With GGA-PBEsol, we obtain for cubic thallium chloride (TlCl) (Fm-3m) a cell volume per atom of 32.1 Å3/atom. As measured, TlCl (Pm-3m) has a volume of 29.68 Å³/atom (diffraction).
Calculations on the (11-20) surface plane of rhombohedral PbCdSeTe (R3m) (8.5 Å film) with LAK yield a conduction band minimum below the vacuum level of 3.56 eV.
Calculations on rhombohedral scandium aluminum indium oxide (ScAlIn2O6) (R3) with GGA-PBEsol yield a longitudinal wave speed cL in a polycrystal of 7.026 km s⁻¹, a polycrystalline transverse sound velocity of 3.643 km s⁻¹ and a Debye temperature from elastic wave velocities of 540.4 K.
Calculations on the (11-20) surface plane of rhombohedral scandium oxide (Sc2O3) (R-3) (5.4 Å film) with MACE-MPA-0 (machine-learned potential) yield a surface energy of 1.18 J m-2.